Computed values

| Compound | Space group | Case | experiment | Theory | Remark | Result |
|---|---|---|---|---|---|---|
| BaMgAg2In | I-4m2 | - | - | DFT-PBEsol | - | minimum optical phonon frequency ω_min at the Γ point (imaginary modes negative) 71.14 cm^-1; e-ph resistivity at room temperature (I ∥ ab) 16.12 μΩ cm; phonon resistivity ρph parallel to c at room temperature 29.67 μΩ cm; λep 0.360; electronic mean free path ℓ at room temperature 8.415 nm |
| Mg3BN3 | P4/mmm | -1% uniaxial strain along [001] | unstrained Mg3BN3 (P63/mmc): volume 12.46 Å³/atom (diffraction) | PET-OMAD-S (machine-learned potential) | - | V/N 10.6 Å³/atom |
| InGa2BSb3P | Cm | +2% (010) biaxial strain | - | DFT-PBEsol | without LO-TO splitting | highest optical phonon frequency at Γ 567 cm^-1 |
| Sr2GaAuN | P4/mmm | - | - | DFT-PBEsol | - | incompressibility 58 GPa |
| LiRuP2O6 | R3 | - | - | DFT-PBEsol | - | average DOS within approximately ±0.2 eV of the Fermi level 0.550 states/eV per atom; spin polarization near the Fermi level -99.52 %; single-crystal elastic constant C11 35.53 GPa; single-crystal elastic constant C12 7.70 GPa; single-crystal elastic constant C13 0.10 GPa; single-crystal elastic constant C33 0.60 GPa |
| GeCu2O4 | Fddd | +2% (110) biaxial strain | - | r²SCAN+D3(BJ)-ATM | - | net magnetic moment μ 0.00 Bohr magnetons per atom |
| Cu2GeS2Se | Imm2 | +1% (001) biaxial strain | - | HISS | - | E(ε) − E(0) 1.181 meV atom⁻¹; mean in-plane normal stress in the tension-positive convention 0.967 GPa |
| Li2BaSrP2 | P-3m1 | - | - | N12 | - | hole effective mass (harmonic mean over directions) 0.250 m₀; arithmetic mean of the Voigt and Reuss shear moduli 33.70 GPa; Young's modulus E in the Hill approximation 80.56 GPa; single-crystal elastic constant C11 97.18 GPa; single-crystal elastic constant C12 18.41 GPa |
| V (vanadium metal) | Im-3m | - | plasma energy 4.9 eV (295 K, Drude fit) | DFT-r2SCAN | - | average DOS within approximately ±0.4 eV of the Fermi level 1.611 states/eV per atom; orientationally averaged unscreened plasma frequency 8.201 eV; bulk resistivity × MFP, directional mean 3.534 10⁻¹⁶ Ω m² |
| Ir3PtRh4 | R-3m | - | - | DFT-HSE06 | - | incompressibility 332 GPa |
| Y4InAl | P-6m2 | - | - | DFT-HSE06 | - | single-crystal elastic constant C33 100.8 GPa; single-crystal elastic constant C44 41.04 GPa; isotropic Poisson ratio (VRH) 0.302; polycrystalline longitudinal sound velocity 4.300 km s⁻¹; transverse sound velocity vt of the polycrystalline aggregate 2.289 km s⁻¹; ΘD (elastic) 251.8 K |
| AgBi2AsS2 | I-4m2 | 1 GPa | - | DFT-PBEsol | - | average DOS within approximately ±0.2 eV of the Fermi level 0.302 states/eV per atom |